{"compound": "NaNbS₂", "space_group": "P6₃/mmc", "method": "PBEsol", "electron effective mass [mₑ]": 0.54}
{"compound": "L12 TiRh₃", "method": "PBEsol", "D_calc [g cm⁻³]": 10.79, "mean nearest-neighbor separation [Å]": 2.687, "lattice parameter along the a axis [Å]": 3.800, "mean distance d_avg of the 12 nearest atoms from the Rh site [Å]": 2.687, "experiment": "density 10.51 g/cm³, a = 3.823 Å (73 to 80 at% Rh, annealed 1500 C)"}
{"compound": "Al₃NP₂", "space_group": "P3m1", "method": "PBEsol", "remark": "doubtful: the gap is so narrow that the bands may be crossed or inverted", "computed band gap E_g [eV]": 0.0}
{"compound": "TiWCo6", "space_group": "P-6m2", "method": "SevenNet-l3i5 (machine-learned potential)", "remark": "without LO-TO splitting", "highest Γ-point phonon frequency [cm⁻¹]": 275}
{"compound": "scheelite-type PbMoO₄", "method": "PBEsol", "elastic modulus C44 [GPa]": 25.86, "largest normal-mode wavenumber at the simulation cell's Brillouin-zone center [cm⁻¹]": 860.4, "ν (Hill average)": 0.341, "polycrystalline P-wave velocity [km/s]": 3.988, "polycrystalline shear wave velocity [km/s]": 1.958, "Debye temperature from elastic constants [K]": 267.3, "experiment": "C44 26.7 GPa (wulfenite, 298 K), Poisson's ratio 0.342 (298 K, Hill average from single-crystal elastic constants, ultrasonic pulse), longitudinal speed of sound 3.66 km/s, transverse speed of sound 1.876 km/s (298 K, Hill average from single-crystal elastic constants, ultrasonic pulse), Debye temperature 190 K (from elastic constants)"}
{"compound": "Ti₂HfCN₂", "space_group": "I4/mmm", "method": "LDA", "N(E) within ~0.2 eV of E_F [states/eV per atom]": 0.356}
{"compound": "K₄CdAs₂", "space_group": "R3̄m", "method": "r²SCAN", "lattice parameter along the a axis [Å]": 5.785, "lattice parameter c [Å]": 27.85, "D_calc [g cm⁻³]": 2.584, "mean nearest-neighbor separation [Å]": 2.995, "experiment": "a = 5.797, c = 27.724 Å (diffraction)"}
{"compound": "defect chalcopyrite CdAl₂Se₄", "method": "LDA", "computed smallest direct gap [eV]": 2.029, "experiment": "band gap 2.95 eV (single crystal, 295 K, transmittance and reflectance)"}